CrB$_{2}$ (R-3m, #166), +2.4% biaxial strain in the (10-10) plane / LAK / theoretical VBM–CBM gap: 0.00 eV [measured: unstrained CrB2 (P6/mmm): band gap 0 eV (a metal, no gap)]
TiNiGe$_{4}$ (F222, #22) / GGA-PBEsol / theoretical VBM–CBM gap: 0.00 eV
TiAu$_{4}$ (I4/m, #87), +0.5% uniaxial strain along [100] / HISS / theoretical VBM–CBM gap: 0.00 eV
Sb$_{2}$AlPAs$_{2}$ (P3m1, #156), at 3 GPa / LAK / theoretical VBM–CBM gap: 0.00 eV
RbNCO (R3m), on the lattice of KNCO / optB88-vdW / theoretical VBM–CBM gap: 4.44 eV
Hf2VSe4Te2 (Cm) / r²SCAN+D3(BJ) / theoretical VBM–CBM gap: 0.00 eV
ZnMn$_{2}$SnO$_{6}$ (R3, #146), spins ferromagnetic / GW (G0W0@r²SCAN) / theoretical VBM–CBM gap: 0.76 eV
Zr$_{3}$AlTe (Cmcm, #63) / HSE / theoretical VBM–CBM gap: 0.00 eV
MoSbF$_{6}$ (R-3, #148) / HSE (remark: doubtful: it relaxed to a cell whose proportions differ from the given one's by over 8%) / theoretical VBM–CBM gap: 3.60 eV
HfZrNi$_{2}$Si$_{4}$ (P4mm, #99) / r²SCAN+SOC / theoretical VBM–CBM gap: 0.00 eV
SrRh$_{2}$Si$_{2}$ (I4/mmm, #139) / r²SCAN / theoretical VBM–CBM gap: 0.00 eV
CsLaSeTe (R3m, #160), on the lattice of CsLaSTe / HSEsol / theoretical VBM–CBM gap: 2.16 eV
coesite (SiO$_{2}$), +2% biaxial strain in the (100) plane, other dimensions held / GW (G0W0@r²SCAN) / theoretical VBM–CBM gap: 8.77 eV [measured: unstrained SiO2 (phase not stated): band gap 9.0 eV (300 K)]
Y2C (R-3m) / HISS / theoretical VBM–CBM gap: 0.00 eV [measured: band gap 0 eV (metallic, no gap)]
C$_{14}$H$_{18}$Cu$_{2}$Cl$_{4}$N$_{2}$ (C2/m, #12), on the lattice of C14H18Au2Cl4N2 / rVV10 (remark: doubtful: the gap is so narrow that the bands may be crossed or inverted) / theoretical VBM–CBM gap: 0.12 eV
Ga2AlBP3Sb (P3m1) / r²SCAN / theoretical VBM–CBM gap: 0.00 eV
CsGeBr3 (P4/mmm) / GGA-PBEsol / theoretical VBM–CBM gap: 0.34 eV
Nb$_{3}$TiGe$_{2}$Sn$_{2}$ (P3m1, #156) / HISS / theoretical VBM–CBM gap: 0.00 eV
Rb$_{2}$SrSn$_{2}$S$_{4}$ (C2/m, #12), -1% biaxial strain in the (001) plane / WC / theoretical VBM–CBM gap: 0.82 eV
SrRu$_{2}$SiP (I4mm, #107) / PBEsol+SOC / theoretical VBM–CBM gap: 0.00 eV
GeI3 (R-3) / DD-RSH-CAM / theoretical VBM–CBM gap: 3.79 eV
C10H4F3NO2S (P21/c) / DD-r²SCANH / theoretical VBM–CBM gap: 5.47 eV
La$_{4}$Cu$_{4}$O$_{4}$SSe$_{3}$ (P4mm, #99), +1.6% uniaxial strain along [110] / LAK / theoretical VBM–CBM gap: 1.97 eV
Ni3Ti-type ZrPd$_{3}$ / GGA-PBEsol / theoretical VBM–CBM gap: 0.00 eV
SrCaB4C4 (P4/nbm) / HSE / theoretical VBM–CBM gap: 0.94 eV
HfFe2Pd9 (P4/mmm) / HSE12s / theoretical VBM–CBM gap: 0.00 eV
YHfZr$_{6}$Cu$_{4}$ (I4mm, #107) / r²SCAN+SOC / theoretical VBM–CBM gap: 0.00 eV
La$_{2}$CuIrAs$_{2}$O$_{2}$ (P-4m2, #115), -4.5% biaxial strain in the (001) plane, other dimensions held / TM / theoretical VBM–CBM gap: 0.00 eV
Y$_{2}$Ag$_{5}$Si$_{2}$ (P4/mmm, #123) / r²SCAN / theoretical VBM–CBM gap: 0.00 eV
BeCd3S2Se2 (R3m) / r²SCAN / theoretical VBM–CBM gap: 1.33 eV
RuFe$_{3}$Al$_{4}$ (P4/mmm, #123) / r²SCAN (remark: doubtful: it relaxed to a cell whose proportions differ from the given one's by over 8%) / theoretical VBM–CBM gap: 0.00 eV
Y$_{2}$Al$_{3}$BN$_{6}$ (R3, #146) / SCAN+rVV10 / theoretical VBM–CBM gap: 3.00 eV